DFT results

With DFT (PBEsol), we obtain for ordered Sc0.8Al0.2N in C2/m (remark: doubtful: the gap is so narrow that the bands may be crossed or inverted) a calculated lowest direct band-gap energy E_dir of 1.248 eV.

With DFT (r2SCAN), we obtain for the ordered Ga0.2Al0.8Sb (100) surface in Imm2 (4.4 Å thick film) a calculated lowest direct band-gap energy E_dir of 1.611 eV. Measurements on Ga0.2Al0.8Sb (alloy, F-43m) find a band gap of 1.49 eV (300 K, cast ingot, p-type 8.6e17 to 2.8e18 cm-3, optical).

With HSE06@PBE, we obtain for corundum-type In2O3 in R-3c a calculated lowest direct band-gap energy E_dir of 2.404 eV. Measurements on In2O3 (cubic, Ia-3) find a band gap of 2.8 eV.

With HSE06@PBE, we obtain for the (0001) surface of α-quartz SiO2 in P3221 (9.1 Å film) a calculated lowest direct band-gap energy E_dir of 5.699 eV. Experiment gives bulk SiO2 (P42/mnm) an optical gap of 8.75 eV (single crystal, 290 K, optical absorption threshold).